Computed values

Compound & Space group & System & Theory & Calculated bandgap energy [eV] & observed \\
\hline
SrPbO3 & R-3 & - & HISS+SOC & 3.70 & SrPbO3 (Pnma): band gap 1.76 eV (optical) \\
P & #10 & -0.5% [010] uniaxial strain & HSE06+D3(BJ) & 0.00 & unstrained P (black phosphorus): band gap 0.3 eV (layered) \\
PtTe & R-3m & +1.2% uniaxial strain along [1-100] & r²SCAN+D3(BJ) & 0.00 & unstrained PtTe (R-3m): band gap 0 eV (a metal, no gap) \\
ScRhPtAu & Pmmm & - & PBEsol & 0.00 & - \\
Zn₂Ga₂S₅ & #164 & - & DD-r²SCANH & 2.49 & - \\
Mo₅Ru₃ & #123 & - & HSE06 & 0.00 & - \\
VPd5Zn & P4/mmm & - & r2SCAN & 0.00 & - \\
Cd3Zn3S2Se4 & P3m1 & - & HSE06 & 1.75 & - \\
hcp Au & P63/mmc & +0.5% uniaxial strain along [11-20] & r²SCAN+D3(BJ) & 0.00 & unstrained Au (Fm-3m): band gap 0 eV (a metal, no gap) \\
Zr₂Al & #140 & +1.5% [100] uniaxial strain & HSE06 & 0.00 & unstrained Zr2Al (phase not stated): band gap 0 eV (metallic, no gap) \\
Ag₂PbSnS₂Se₂ & #5 & - & PBEsol0 & 1.87 & - \\
HfTiSSe₃ & #156 & external pressure of 1.5 GPa & MS2 & 0.00 & - \\
Ti₃Cu & #139 & - & HISS & 0.00 & - \\
InVO4 & Cmcm & - & GW (G0W0@r²SCAN) & 5.38 & - \\
Rb₂CuAgZn₂Se₄ & #12 & - & HSE06 & 2.72 & - \\
AsSI & P21/m & on the lattice of AsSBr & HSE06+D3 & 1.79 & - \\